First-principles data

alpha-Hf, (10-10) in-plane biaxial strain of -0.5% | DFT-HSE06 (remark: without LO-TO splitting) | highest zone-center phonon: 97 cm⁻¹
CuHg2ScSe4 [I-4] | DFT-PBEsol | formation energy: -0.57 eV per atom
MoPt3Al2 [P4/mmm] | AM05 | formation energy: -0.74 eV per atom
C2BrNO [P-1], at 1.5 gigapascals | rVV10 | volume: 16.4 Å³ per atom
BaCaF2 [R-3m], -0.8% uniaxial strain along [11-20] | DFT-r2SCAN (remark: without LO-TO splitting) | highest zone-center phonon: 311 cm⁻¹
BaMgTl2Cl6 [R-3] | r2SCAN+rVV10+SOC | hole mass (harmonic mean over directions): 2.253 m_e
rock-salt CdO | r2SCAN+D3(BJ) | density: 8.281 g/cm³ | mean distance to the nearest neighbour: 2.344 Å | lattice constant a: 4.687 Å | mean distance from the Cd site to its 2 nearest neighbours: 2.344 Å; vs expt.: density 8150 kg/m³ (cubic, 298 K), a = 4.694 Å (298 K)
MgVFe4 [F-43m] | DFT-PBEsol (remark: doubtful) | magnetic moment: 0.91 μB per atom
HgTe [F-43m] | DFT-HSE06 | theoretical band gap: 0.00 eV; vs expt.: band gap 0.0 eV (zincblende, 298 K, zero-gap, direct)
Ga4NP2Sb [P3m1] | DFT-PBEsol | formation energy: -0.10 eV per atom
scheelite LaNbO4, -3% strain applied along the [001] axis | PET-OMat-S (machine-learned potential) | volume: 14.3 Å³ per atom; vs expt.: unstrained LaNbO4 (C2/c): volume 13.95 Å³/atom (diffraction)
8H-SiC | DFT-r2SCAN | lowest optical phonon at the zone centre (negative if imaginary): 115.2 cm⁻¹ | mean lattice thermal conductivity at 300 K: 350.2 W/(m K) | lattice thermal conductivity across the c axis at 300 K: 393.8 W/(m K) | lattice thermal conductivity along the c axis at 300 K: 263.1 W/(m K) | mean lattice thermal conductivity at 300 K with a single isotope of each element: 396.5 W/(m K); vs expt.: SiC (4H, P63mc): thermal conductivity 4.9 W/(cm K) (very high purity, lightly n-type), thermal conductivity 345 W/(m K) (single crystal, along c, 300 K, semi-insulating); SiC (α, P63mc): thermal conductivity 490 W/(m K) (in the basal plane)
CuInSiTe3Se [P1] | DFT-r2SCAN | density: 5.437 g/cm³ | mean distance to the nearest neighbour: 2.485 Å | lattice constant a: 5.840 Å | lattice constant b: 5.869 Å | lattice constant c: 7.200 Å | mean distance from the Si site to its 4 nearest neighbours: 2.487 Å
BaZnGa2Al [I-4m2], -2% uniaxial strain along [001] | DFT-r2SCAN | density of states within about 0.2 eV of the Fermi level: 0.338 states/eV per atom | energy relative to the unstrained cell: 2.009 meV/atom | uniaxial stress, positive in tension: -1.431 GPa
MoPt2 [Immm], -3% uniaxial strain along [010], other dimensions held | MEAM (force field) (remark: without LO-TO splitting) | highest zone-center phonon: 236 cm⁻¹
CdMg2O3 [P3m1] | TM | formation energy: -2.09 eV per atom
Sc2ZrMg [Pmm2] | r2SCAN+SOC | theoretical band gap: 0.00 eV
CaNiAg4 [P-6m2] | r2SCAN+rVV10 | formation energy: -0.02 eV per atom
CdHg2BeTe4 [I-4] | DFT-r2SCAN | theoretical smallest direct gap: 0.791 eV
SnGeSe4 [Cmmm] | HSEsol (remark: without LO-TO splitting) | highest zone-center phonon: 249 cm⁻¹
PtS2Cl2 [C2/m] | vdW-DF3-opt2 | formation energy: -0.57 eV per atom
La3Mg2Ga [P-3m1], in the La3In2Ga lattice | DFT-HSE06 | theoretical band gap: 0.00 eV
LiSbSe2 [R-3m] | DFT-r2SCAN | hole mass (harmonic mean over directions): 0.733 m_e
SrCaNBr [R3m] | BLYP+D3(BJ) (remark: doubtful) | hole mass (harmonic mean over directions): 2.386 m_e